DFT results

Within r2SCAN+rVV10, a neutral sodium vacancy (site 2 of 2) in Na2O2Zn (P21/c, no. 14) (40 atoms per supercell, pure elements as reference) is found to have an E_f of 3.26 eV.
CaCu2Sr2 (P4/mbm, no. 127) was studied in r2SCAN meta-GGA, where its density of states within about 0.4 eV of the Fermi energy equals 0.622 states/eV per atom.
A sheet of Mg2SeI2 (P-3m1) (3 layers) was studied in HSE06+D3, where its energy of cleavage equals 0.16 J m⁻².
Within r2SCAN meta-GGA, AlCrO2Zr6 (Amm2, no. 38) is found to have a mean atomic volume of 16.9 A^3/atom.
The (110) surface plane of Al2GeSe (I-42d, no. 122) (10.1 Å thin film) was studied in SOGGA (remark: doubtful: it includes the strain energy of another functional's geometry), where its specific surface energy equals 0.70 J m⁻².
Within DFT-LDA, HfS2Se2Ta (Cm, no. 8) (remark: doubtful: it includes the strain energy of another functional's geometry) is found to have a ΔE_f of -1.22 eV per atom.
Within GGA-PBEsol, Li substituting for Au in ZrAuGe2 (P4/mmm) (1 in 8) is found to have a density of states within about 0.4 eV of the Fermi energy of 0.430 states/eV per atom.
A neutral Mn vacancy (next to 4 Nb and 4 Ti) in Ti2NbMn3 (P4/mmm) (24-atom cell) was studied in vdW-DF, where its density of states within about 0.4 eV of the Fermi energy equals 0.957 states/eV per atom, its near-E_F spin polarization equals -31.58 %, its cell spin magnetic moment equals 5.549 μB and its maximum site-projected spin moment equals 1.952 μB.
Within HSE06 hybrid DFT, Bi2Mg2Sr (P-1, no. 2) is found to have a calculated maximum gap around the Fermi energy of 0.513 eV and a calculated highest occupied to lowest unoccupied eigenvalue gap of 0.513 eV.
Within r2SCAN+SOC, a neutral titanium antisite on the tin site in MgSnTi2 (P4/mmm, no. 123) (32 atoms per supercell, pure elements as reference) is found to have an E_f of 1.82 eV.
Ag2AlCuSn (Fmm2, no. 42) was studied in N12 (remark: doubtful: it includes the strain energy of another functional's geometry), where its mixing energy relative to Ag2CuSn2 and Ag2CuAl2 in the I4/mmm structure equals 60.61 meV atom⁻¹.
ordered Ba0.75Sr0.25LaNSe (P1, no. 1) was studied in AM05 (remark: doubtful: it includes the strain energy of another functional's geometry), where its mixing energy relative to BaLaNSe and SrLaNSe in the Pca21 structure equals 8.007 meV atom⁻¹.
The (11-20) surface of La2ZnCrO6 (R-3) (11.1 Å film) was studied in HSEsol, where its maximum site-projected spin moment equals 2.534 μB.
The (010) surface of Ba2GaSnAs (P21/m) (4.6 Å film) was studied in HSE06 hybrid DFT, where its calculated min. direct gap equals 1.454 eV.
Within GGA-PBEsol, a neutral mercury vacancy (site 4 of 4) in As2CdHg4I4 (P21, no. 4) (supercell size: 44 atoms) is found to have an average outward displacement of the defect's nearest neighbors of -0.397 angstrom and a largest displacement magnitude among host-lattice atoms of 0.804 angstrom.
A neutral phosphorus antisite on the aluminum site in ordered Ga0.75Al0.25P0.25As0.75 (Pmm2, no. 25) (32 atoms per supercell, pure elements as reference) was studied in SevenNet-l3i5 (machine-learned potential), where its E_f equals 2.22 eV.
A neutral C interstitial in Hf6TiC7 (R-3m) (42-atom cell, from the pure elements) was studied in GGA-PBEsol (remark: doubtful: it relaxed to a cell whose proportions differ from the given one's by over 8%), where its E_f equals 2.41 eV.
A neutral Mo-on-Te antisite in TaMoS3Te (Imm2) (24-atom cell, from the pure elements) was studied in rVV10 (remark: doubtful: the cell, or its vacuum, may be too small for this result), where its E_f equals 2.41 eV.
In experiments on undoped LaSF (P4/nmm), the band gap is 2.8 eV (optical absorption edge). Within HSE06 hybrid DFT, bromine at the fluorine position in PbFCl-type lanthanum sulfofluoride (x_Br = 25%) is found to have a calculated maximum gap around the Fermi energy of 2.249 eV and a calculated highest occupied to lowest unoccupied eigenvalue gap of 2.249 eV.
Experimentally, bulk GeS2 (phase not stated) has a band gap of 3.4 eV. The (010) surface of GeS2 (Fdd2) (15.0 Å film) was studied in HISS, where its calculated energy band gap equals 3.25 eV.
Gold at the palladium position (site 2 of 2) in Ag3NiPd2Sn2 (Pm, no. 6) (substitution level 1/8) was studied in r2SCAN meta-GGA, where its unit-cell edge length a equals 4.995 angstrom, its length of lattice vector b equals 4.616 angstrom, its unit-cell parameter c equals 5.829 angstrom, its average distance from the dopant site to its 12 nearest neighbors equals 2.917 angstrom and its volumetric strain based on volume per atom equals 0.839 %.
Within HSE06 hybrid DFT, Ca2O4Ti (Fddd, no. 70) is found to have a unit-cell edge length a of 6.390 angstrom, a length of lattice vector b of 10.27 angstrom and a unit-cell parameter c of 12.30 angstrom.
Aluminum at the germanium position (9-fold site) in Ge4Pd2Sc3 (C2/m, no. 12) (substitution level 1/12) was studied in GGA-PBEsol, where its ΔE_sub equals 0.38 eV.
Within PET-OMat-S (machine-learned potential), Co2FeHf6N6 (Fmmm, no. 69) is found to have a mean atomic volume of 11.7 A^3/atom.